First-principles data

Compound  Space group  Case  Functional  Remark  Result  measured
B1 RbI  -  -  PBE+D3(BJ)  -  E_f -1.8 eV/atom  formation enthalpy = -328 kJ/mol (298 K)
WTe2  -  2D form, biaxial in-plane strain ε = -1%  DFT (PBEsol)  -  electron affinity χ 3.5 eV  -
MoTaHfC3  C2/c, no. 15  -  DFT (LDA)  doubtful: it includes the strain energy of another functional's geometry  E_f -0.5 eV/atom  -
GeSi3  Pmm2  -  DFT (PBEsol)  -  cell volume per atom 21 Å^3/atom  -
In2Ni3Cu3Sb2  Pmm2, no. 25  -1.2% isotropic strain within the (001) plane  DFT (PBEsol)  -  strain energy E_s 2.599 meV per atom; average in-plane normal stress (+ tensile, − compressive) -2.007 GPa  -
Sn3ZrS8  R-3m, no. 166  -  DFT (PBE)  -  cell volume per atom 24 Å^3/atom  -
MoWS2Se2  P3m1, no. 156  -  PBE0@PBE  -  calculated band gap 1.8 eV  MoWS2Se2 (alloy, P63/mmc): optical gap = 1.74 eV (nanostructure, UV-Vis absorbance)
AlCo  P-6m2, no. 187  -  DFT (PBE)  -  near-Fermi-level density of states (DOS, window half-width ≈ 0.2 eV) 0.641 states/eV per atom; average Fermi velocity 4.481 10⁵ m/s; spin polarization near E_F -21.25 %; maximum atom-resolved spin moment 0.715 μB; intraband plasma frequency ω_p (isotropic average) 5.929 eV; basal-plane Drude plasma energy ħω_p 4.320 eV  -
WNb2HfN4  Pmm2, no. 25  +0.5% isotropic strain within the (001) plane  DFT (PBEsol)  -  near-Fermi-level density of states (DOS, window half-width ≈ 0.2 eV) 0.205 states/eV per atom; strain energy E_s 1.018 meV per atom; average in-plane normal stress (+ tensile, − compressive) 3.307 GPa  -
ZnSn2O3  -  2D form  HSE03  -  electron affinity χ 2.6 eV  -
Ge5Si9  C2, no. 5  -0.8% isotropic strain within the (001) plane  DFT (PBE)  -  calculated band gap 0.5 eV  -
antifluorite Li2Te  -  uniaxially strained by -3% along [001]  DFT (PBEsol)  -  calculated density 3.557 g/cm³; mean NN distance 2.779 Å; smallest first-neighbour distance of lithium 2.779 Å; maximum first-shell Li–neighbour separation r_max 2.779 Å; mean strain normal to the load axis 0.807 %  unstrained Li2Te (fluorite, Fm-3m): density = 3.39 g/cm³ (X-ray)